Computed values

compound, space group, system, experiment, functional, result
Bi2SiO5, Aem2, -, -, r2SCAN, theoretical density 7.88 g/cm3; energy above the convex hull of competing phases 29 meV atom⁻¹; E_coh 4.90 eV atom⁻¹
tetragonal FeMgO2, I41/amd, transition: Néel, -, r2SCAN+U fit to orders, Weiss constant from a fit to ordered spin states -69 K
elpasolite AlKCs2F6, Fm-3m, -, -, r2SCAN, ΔEf -3.5 eV atom⁻¹
orthorhombic Ga2Ni5Mg3H3, Amm2, -, -, r2SCAN, magnetic moment per atom 0.0 μB per atom
triclinic FeCaN2, P-1, -, -, r2SCAN, ΔEf -0.6 eV atom⁻¹
monoclinic Ti2CrO6, C2/m, -, -, r2SCAN+U+rVV10, computed direct band gap 0.49 eV
tetragonal AcPbTlSe6, I4cm, -, -, r2SCAN, volume 30 Å3/atom
Rb2Al2Se3S, Cm, -, -, r2SCAN+rVV10, ΔEf -1.4 eV atom⁻¹
monoclinic LiBH4, Cc, -, LiBH4 (Pnma): bulk modulus 14.5 GPa, r2SCAN, volumetric elastic modulus 19 GPa; rigidity modulus 10 GPa; Young modulus 25 GPa
cubic BiBaCsPoO6, F-43m, -, -, HSE06, magnetic moment per atom 0.0 μB per atom
tetragonal Ga2SrSe4, I-4, -, -, rev-vdW-DF2, ΔEf -1.0 eV atom⁻¹
Cs2RbBiCl6, P21/c, -, -, r2SCAN+rVV10, theoretical density 3.55 g/cm3; E_coh 3.23 eV atom⁻¹